Simulation summary

Experimentally, unstrained Cr2MnO4 (spinel, Fd-3m) has a saturation moment per atom of 0.166 μB (0 K). Within PBEsol+U, cubic Cr2MnO4 (space group F-43m) ((001) biaxial strain, ε = -1%) is found to have a net spin moment of 0.86 μB/atom.

inverse Heusler CoMn2Si was studied in DFT (PBEsol), where its net spin moment equals 0.75 μB/atom.

L12 MnZn3 (space group Pm-3m) was studied in r2SCAN meta-GGA (remark: not the ground state), where its net spin moment equals 0.81 μB/atom.

Within r2SCAN meta-GGA, monoclinic RuSnSr2O6 (space group C2/m) is found to have a net spin moment of 0.20 μB/atom.

hexagonal ReMoTe4 (space group P-6m2) (at 3 GPa) was studied in r2SCAN meta-GGA, where its net spin moment equals 0.17 μB/atom.

Within LDA+U, rutile MnF2 (space group P42/mnm) is found to have a net spin moment of 0.00 μB/atom.

Within DFT (PBEsol), tetragonal NbFeBa2O6 (space group P4/mmm) ((001) biaxial strain, ε = -2%) is found to have a net spin moment of 0.37 μB/atom.

Within DFT (PBEsol), tetragonal NdLaNa2O4 (space group I-4m2) (uniaxial strain ∥ [110]: +3%) is found to have a net spin moment of 0.38 μB/atom.

As measured, unstrained RuSmSi (P4/nmm) has a saturation moment per atom of 0.05 μB (magnetization). tetragonal RuSmSi (space group P4/nmm) ((001) biaxial strain, ε = +0.8%) was studied in LDA (VWN), where its net spin moment equals 2.00 μB/atom.

monoclinic RuTiO4 (space group P2_1/c) (at 5 GPa) was studied in DFT (PBEsol), where its net spin moment equals 0.07 μB/atom.

YMn6Ga6 (space group Immm) was studied in DFT (PBE), where its net spin moment equals 0.00 μB/atom.

Within DFT-LDA, hexagonal ReTi3S4Se4 (space group P-6m2) (in the Mo3ReS4Se4 lattice) is found to have a net spin moment of 0.02 μB/atom.